Simulation summary

Ti4CN3 [No. 166] ((0001) plane strained biaxially by -4.5%, remaining dimensions unchanged) was studied in r2SCAN meta-GGA, where its N(E) within ~0.2 eV of EF equals 0.321 states/eV per atom.

Fe2AlB2 [No. 65] (under biaxial strain of -1% in the (100) plane) was studied in DFT (PBE), where its N(E) within ~0.2 eV of EF equals 0.410 states/eV per atom, its spin polarization near EF equals -5.09 %, its largest local magnetic moment (spin contribution) equals 1.315 μB, its elastic strain energy equals 2.374 meV/atom and its mean in-plane stress σ∥ (positive = tensile) equals -4.033 GPa. As measured, unstrained Fe2AlB2 (orthorhombic Fe2AlB2 type, Cmmm) has an ordered moment of 1.4 μB (for Fe, neutron powder diffraction).

Within r2SCAN meta-GGA, PtCu6 [No. 166] (under biaxial strain of -2% in the (0001) plane) is found to have a N(E) within ~0.2 eV of EF of 0.307 states/eV per atom, an elastic strain energy of 11.20 meV/atom and a mean in-plane stress σ∥ (positive = tensile) of -7.590 GPa.

Within DFT (PBEsol), LiTi3S6 [No. 164] is found to have a N(E) within ~0.2 eV of EF of 0.357 states/eV per atom.